Calculated properties

(100) ZrHfSr2O6 surface in I4/m, No. 87, film thickness 11.5 Å by DFT (PBEsol) => CBM depth below vacuum 2.1 eV
monoclinic indium monoselenide, two-dimensional (2D) nanosheet, 2L by PBE+D3 => CBM depth below vacuum 4.0 eV [measured: InSe (layered, R3m): electron affinity 4.45 eV (few layers)]
Ga3PAs2 in Imm2, (010) surface, 11.8 Å film by r2SCAN meta-GGA => CBM depth below vacuum 4.0 eV
(11-20) magnesium phosphide surface in P-3m1, No. 164, film thickness 6.2 Å by DFT (PBE) => CBM depth below vacuum 3.9 eV
MgCrO4 in I41/amd, (110) surface, 4.7 Å film by DFT (PBEsol) (remark: doubtful) => CBM depth below vacuum 5.6 eV
(110) zinc-blende gallium(III) phosphide surface, film thickness 15.4 Å by DFT (PBE) => CBM depth below vacuum 4.1 eV [measured: electron affinity 3.74 eV ((110) face, photoemission ionisation energy less the band gap)]
(11-20) ordered In0.8Al0.2P surface in R3m, No. 160, film thickness 8.3 Å by DFT (PBEsol) => CBM depth below vacuum 4.0 eV
ScGe2SbS5 in P3m1, No. 156, two-dimensional (2D) nanosheet, 1-layer-thick film by rVV10 (remark: doubtful) => CBM depth below vacuum 5.7 eV